DFT results

| Compound | Symmetry | System | expt. | Method | Remark | Result |
|---|---|---|---|---|---|---|
| LiPdAl2 | Fm-3m, #225 | at 5 GPa | - | DFT (r2SCAN) | - | D(E) averaged from about 0.2 eV below to about 0.2 eV above EF 0.209 states/eV per atom; mean carrier speed at the Fermi energy 11.27 10⁵ m/s; G_VRH 70.69 GPa; Young's modulus E in the Hill approximation 180.8 GPa; C11 180.1 GPa; C12 114.6 GPa |
| CaSnTi2O6 | Pmm2, #25 | - | - | MACE-MPA-0 (machine-learned potential) | without LO-TO splitting | ω_max(Γ) 804 cm⁻¹ |
| cubic double perovskite Sr2GaTaO6 | - | - | - | DFT (PBEsol) | - | bulk modulus K 177 GPa |
| HfNb2V3N6 | P3m1, #156 | - | - | DFT (PBEsol) | - | D(E) averaged from about 0.4 eV below to about 0.4 eV above EF 0.393 states/eV per atom |
| HfWO4 | Pc, #7 | (010) in-plane biaxial strain of -1.6% | - | DFT (PBE) | - | first-shell Hf bond distance (max.) 2.178 Å; strain perpendicular to the (010) plane 1.529 % |
| Hg5Se4Te | I-4m2, #119 | - | - | Stillinger-Weber (force field) | - | minimum optical phonon frequency ω_min at the Γ point (imaginary modes negative) 33.04 cm⁻¹ |
| ZrTiN2 | R-3m, #166 | (0001) in-plane biaxial strain of +0.8% | - | PET-MAD-S 1.6 (machine-learned potential) | - | strain energy 1.681 meV/atom; average of the two in-plane principal stresses (tension taken as positive) 3.055 GPa |
| TiWO5 | Pmn2_1, #31 | (001) in-plane biaxial strain of -1.6% | - | DFT (PBE) | - | strain energy 5.004 meV/atom; average of the two in-plane principal stresses (tension taken as positive) -3.831 GPa |
| spinel CoRh2O4 | - | (001) in-plane biaxial strain of +2% | unstrained CoRh2O4 (cubic spinel, Fd-3m): ordered moment 3.11 μB (for Co, 4 K, neutron powder diffraction) | PBEsol+U | - | maximum atom-resolved spin moment 2.650 μ_B |
| BP | P6_3/mmc, #194 | - | - | DFT (r2SCAN) | doubtful: it includes the strain energy of another functional's geometry | energy difference ΔE with respect to the zincblende phase 1360 meV/atom |
| ScInO3 | Cm, #8 | - | - | r²SCAN+D3(BJ) | doubtful | orientationally averaged effective hole mass (harmonic average) 2.414 m0 |
| MnPb | Pm-3m, #221 | - | - | PET-OMat-S (machine-learned potential) | - | V/N 22.2 Å³ per atom |